DFT results

Calculations on Na2Fe11O17 (R-3m) with r²SCAN+U yield a site magnetic moment (max.) of 3.94 Bohr magnetons, a saturation magnetization of 0.00 T and a FM stabilisation energy against the most favourable competing order of -226 meV per magnetic atom. Calculations on triclinic Fe1 Li2 O8 W2 (P-1, no. 2) with r²SCAN+U yield a site magnetic moment (max.) of 3.42 Bohr magnetons, a saturation magnetization of 0.00 T and a FM stabilisation energy against the most favourable competing order of -2 meV per magnetic atom. With r²SCAN, we obtain for RbGdSe2 (R-3m) a site magnetic moment (max.) of 6.99 Bohr magnetons, a saturation magnetization of 0.00 T and a FM stabilisation energy against the most favourable competing order of -2 meV per magnetic atom. Calculations on orthorhombic La4 Ni3 O9 (Immm, no. 71) with r²SCAN yield a site magnetic moment (max.) of 1.42 Bohr magnetons, a saturation magnetization of 0.00 T and a FM stabilisation energy against the most favourable competing order of -51 meV per magnetic atom. With r²SCAN+U, we obtain for orthorhombic dibarium ferrite (Ba2Fe2O5) (Pmma, no. 51) a site magnetic moment (max.) of 3.90 Bohr magnetons, a saturation magnetization of 0.00 T and a FM stabilisation energy against the most favourable competing order of -271 meV per magnetic atom. In experiments on BaFeO2.5 (monoclinic vacancy-ordered perovskite, P21/c), the ordered moment is 4.2 μB (for Fe, 300 K, neutron powder diffraction). With r²SCAN, we obtain for orthorhombic Cr1 Cs1 F6 Ni1 (Imma, no. 74) a site magnetic moment (max.) of 2.38 Bohr magnetons, a saturation magnetization of 0.00 T and a FM stabilisation energy against the most favourable competing order of -9 meV per magnetic atom. Calculations on tetragonal Cr1 Fe1 (P4/mmm, no. 123) with GGA-PBE yield a site magnetic moment (max.) of 1.11 Bohr magnetons, a saturation magnetization of 0.37 T, a Fermi-level spin polarization magnitude of 18 % and a FM stabilisation energy against the most favourable competing order of 28 meV per magnetic atom. Experimentally, Fe0.5Cr0.5 (alloy, Im-3m) has a saturation moment per atom of 0.93 μB (saturation magnetisation at 0 K). With r²SCAN, we obtain for tetragonal La1 Ni1 O4 Sr1 (I4mm, no. 107) a site magnetic moment (max.) of 1.05 Bohr magnetons, a saturation magnetization of 0.00 T, a Fermi-level spin polarization magnitude of 0.0 % and a FM stabilisation energy against the most favourable competing order of -5 meV per magnetic atom. Calculations on orthorhombic Co1 Pd4 Sr1 (Cmmm, no. 65) with r²SCAN (remark: the magnetic order is undecided) yield a site magnetic moment (max.) of 2.31 Bohr magnetons, a saturation magnetization of 0.31 T, a Fermi-level spin polarization magnitude of 55 % and a FM stabilisation energy against the most favourable competing order of 2 meV per magnetic atom. Calculations on cubic Al2 Fe1 Ni1 (Fm-3m, no. 225) with GGA-PBE yield a site magnetic moment (max.) of 0.81 Bohr magnetons, a saturation magnetization of 0.00 T, a Fermi-level spin polarization magnitude of 0.0 % and a FM stabilisation energy against the most favourable competing order of -17 meV per magnetic atom. Calculations on cubic Gd1 Ir4 Sc1 (F-43m, no. 216) with r²SCAN yield a site magnetic moment (max.) of 7.08 Bohr magnetons, a saturation magnetization of 0.79 T, a Fermi-level spin polarization magnitude of 0.0 % and a FM stabilisation energy against the most favourable competing order of 9 meV per magnetic atom. Calculations on rhombohedral Li3 Ni5 Si2 (R-3m, no. 166) with r²SCAN yield a site magnetic moment (max.) of 0.33 Bohr magnetons, a saturation magnetization of 0.15 T, a Fermi-level spin polarization magnitude of 21 % and a FM stabilisation energy against the most favourable competing order of 8.8 meV per magnetic atom. Calculations on monoclinic Br1 Fe1 I3 Rb2 (P2, no. 3) with r²SCAN+U (remark: the magnetic order is undecided) yield a site magnetic moment (max.) of 3.60 Bohr magnetons, a saturation magnetization of 0.13 T and a FM stabilisation energy against the most favourable competing order of 0.0 meV per magnetic atom. With r²SCAN, we obtain for tetragonal Fe17 Ti3 (I4/mcm, no. 140) a site magnetic moment (max.) of 2.98 Bohr magnetons, a saturation magnetization of 1.95 T, a Fermi-level spin polarization magnitude of 25 % and a FM stabilisation energy against the most favourable competing order of 24 meV per magnetic atom. With r²SCAN, we obtain for orthorhombic B6 Co6 Mg1 (Cmmm, no. 65) a site magnetic moment (max.) of 1.02 Bohr magnetons, a saturation magnetization of 0.00 T, a Fermi-level spin polarization magnitude of 0.0 % and a FM stabilisation energy against the most favourable competing order of -36 meV per magnetic atom. Calculations on monoclinic Cu1 F6 Li1 Ru1 (C2, no. 5) with r²SCAN+rVV10 yield a site magnetic moment (max.) of 0.76 Bohr magnetons, a saturation magnetization of 0.24 T and a FM stabilisation energy against the most favourable competing order of 6 meV per magnetic atom. Calculations on tetragonal zinc manganite (ZnMn2O4) (I41/amd, no. 141) with r²SCAN+U yield a site magnetic moment (max.) of 3.33 Bohr magnetons, a saturation magnetization of 0.00 T and a FM stabilisation energy against the most favourable competing order of -44.1 meV per magnetic atom. Calculations on monoclinic As1 Co1 Mn1 O5 (C2/c, no. 15) with r²SCAN yield a site magnetic moment (max.) of 3.25 Bohr magnetons, a saturation magnetization of 0.00 T and a FM stabilisation energy against the most favourable competing order of -13 meV per magnetic atom. Calculations on monoclinic Cl4 Ti1 V1 (P2/c, no. 13) with r²SCAN+U+rVV10 yield a site magnetic moment (max.) of 2.38 Bohr magnetons, a saturation magnetization of 0.00 T and a FM stabilisation energy against the most favourable competing order of -141 meV per magnetic atom. Calculations on orthorhombic Mo1 Np2 O7 (Cmcm, no. 63) with r²SCAN (remark: the magnetic order is undecided) yield a site magnetic moment (max.) of 2.67 Bohr magnetons and a saturation magnetization of 0.45 T. With r²SCAN, we obtain for rhombohedral manganese carbodiimide (MnCN2) (R-3m, no. 166) a site magnetic moment (max.) of 4.19 Bohr magnetons, a saturation magnetization of 0.00 T and a FM stabilisation energy against the most favourable competing order of -65 meV per magnetic atom. Calculations on hexagonal Fe1 Mn3 Sb4 (P63/mmc, no. 194) with r²SCAN yield a site magnetic moment (max.) of 3.80 Bohr magnetons, a saturation magnetization of 0.96 T and a Fermi-level spin polarization magnitude of 33 %. With r²SCAN+rVV10, we obtain for Cd4MnTe5 (I-4) a site magnetic moment (max.) of 4.38 Bohr magnetons, a saturation magnetization of 0.00 T and a FM stabilisation energy against the most favourable competing order of -5 meV per magnetic atom. With r²SCAN+U, we obtain for hexagonal Ca2 F4 Mn1 S1 (P63/mmc, no. 194) a site magnetic moment (max.) of 4.19 Bohr magnetons, a saturation magnetization of 0.00 T and a FM stabilisation energy against the most favourable competing order of -95 meV per magnetic atom. With r²SCAN, we obtain for V3Re3Si2B (P-62m) a site magnetic moment (max.) of 0.24 Bohr magnetons, a saturation magnetization of 0.06 T, a Fermi-level spin polarization magnitude of 43 % and a FM stabilisation energy against the most favourable competing order of 1.7 meV per magnetic atom. Calculations on tetragonal Ac1 Ba1 Cu2 O5 (P4/mmm, no. 123) with r²SCAN (remark: the magnetic order is undecided) yield a site magnetic moment (max.) of 0.30 Bohr magnetons, a saturation magnetization of 0.00 T, a Fermi-level spin polarization magnitude of 0.0 % and a FM stabilisation energy against the most favourable competing order of -2 meV per magnetic atom. Calculations on MnNbF6 (Fm-3m) with r²SCAN+U yield a site magnetic moment (max.) of 4.24 Bohr magnetons, a saturation magnetization of 0.00 T and a FM stabilisation energy against the most favourable competing order of -10 meV per magnetic atom. Calculations on trigonal Ge1 Mn2 O6 (P-31m, no. 162) with r²SCAN yield a site magnetic moment (max.) of 2.39 Bohr magnetons, a saturation magnetization of 0.00 T and a FM stabilisation energy against the most favourable competing order of -25 meV per magnetic atom. Calculations on monoclinic Cl3 Cr1 Tl1 (C2/c, no. 15) with r²SCAN+rVV10 yield a site magnetic moment (max.) of 3.35 Bohr magnetons, a saturation magnetization of 0.00 T and a FM stabilisation energy against the most favourable competing order of -52 meV per magnetic atom. Calculations on CsCuF4 (P-62m) with r²SCAN yield a site magnetic moment (max.) of 1.13 Bohr magnetons, a saturation magnetization of 0.00 T and a FM stabilisation energy against the most favourable competing order of -214 meV per magnetic atom. Calculations on orthorhombic B4 Mn3 (Immm, no. 71) with GGA-PBE yield a site magnetic moment (max.) of 1.66 Bohr magnetons, a saturation magnetization of 0.44 T, a Fermi-level spin polarization magnitude of 18 % and a FM stabilisation energy against the most favourable competing order of -16 meV per magnetic atom. As measured, it has an ordered moment of 0.44 μB (orthorhombic, for Mn, 4.2 K, Mn II site). Calculations on CsFeF4 (P4/mbm) with r²SCAN+U yield a site magnetic moment (max.) of 4.03 Bohr magnetons, a saturation magnetization of 0.00 T and a FM stabilisation energy against the most favourable competing order of -95 meV per magnetic atom.